HSE06+D3(BJ) predicts that neutral F at an interstitial site in V2W2S5Se3 [P3m1] (periodic cell with 36 atoms) has a DOS within ~0.4 eV of E_F of 0.066 states/eV per atom, a spin polarisation of the electronic states near the Fermi level of -24.60 %, a total spin magnetic moment of the cell of 4.889 Bohr magnetons and a largest local magnetic moment (spin contribution) of 1.113 Bohr magnetons. r2SCAN gives a neutral C interstitial in Hf2CN [R3m] (28-atom cell) a largest displacement magnitude among host-lattice atoms of 0.258 Å. HSE06 predicts that neutral Pt on the Nb site in SnPt6Nb [P4/mmm] (periodic cell with 32 atoms) has a DOS within ~0.4 eV of E_F of 0.360 states/eV per atom. PBEsol predicts that the (100) surface of Cs2AgAuCl2Br4 [I4/mmm] (11.3 Å film) has a γ_surf of 0.14 J/m2. HSEsol gives a (11-20)-oriented surface of SrSbAsO6 [P312] (7.7 Å thick layer) a conduction band minimum below the vacuum level of 4.28 eV. MVS gives CaPbOPo [P4/nmm] a calculated E_gap of 1.67 eV. HSE06 gives a (100) film of Rh2Ge (about 11 Å thick, with Co for the outermost Rh) a magnetic moment of 0.31 μ_B/atom. r2SCAN predicts that a neutral Rh vacancy in CdRh2O4 [Fd-3m] (28-atom cell) has a total spin magnetic moment of the cell of 1 Bohr magnetons and a largest local magnetic moment (spin contribution) of 0.353 Bohr magnetons. r2SCAN+D3(BJ) predicts that a substitutional P impurity at the C site in CdC2O4 [P21/c] (site fraction 1/8) has a total spin magnetic moment of the cell of 1 Bohr magnetons and a largest local magnetic moment (spin contribution) of 0.181 Bohr magnetons. r2SCAN predicts that the (010) surface of InGaAl3P5 [Imm2] (7.8 Å film) has a VBM depth below vacuum of 5.68 eV. mTASK predicts that Sb substituting for Te (4-fold site) in Cs2Te3 [Immm] (1 in 21) has a total spin magnetic moment of the cell of 1 Bohr magnetons and a largest local magnetic moment (spin contribution) of 0.281 Bohr magnetons. PBEsol predicts that Ir4ZrCaSi4 [P4/mmm] has a DOS within ~0.4 eV of E_F of 0.307 states/eV per atom. r2SCAN predicts that a substitutional Al impurity at the Fe site in Ni2Pt3CoFe2 [Pmmm] (site fraction 1/8) has a DOS within ~0.4 eV of E_F of 0.450 states/eV per atom, a spin polarisation of the electronic states near the Fermi level of -39.47 %, a total spin magnetic moment of the cell of 40.73 Bohr magnetons and a largest local magnetic moment (spin contribution) of 3.370 Bohr magnetons. PBEsol predicts that a (10-10)-oriented surface of Sn2Ga3PtY3 [P-62m] (18.8 Å thick layer) has a γ_surf of 0.84 J/m2. In experiments on SrPS3 (P21/c), a = 6.643, b = 7.557, c = 11.397 Å (on the paper's own axes). HSE06 gives SrPS3 [P21/c] a lattice parameter a of 6.756 Å, a b of 7.647 Å and a unit-cell parameter c of 11.45 Å. MS1 gives neutral Ni on the Ga site (4-fold site) in Ga3InNi4La2 [P-4m2] (periodic cell with 30 atoms) a DOS within ~0.4 eV of E_F of 0.760 states/eV per atom.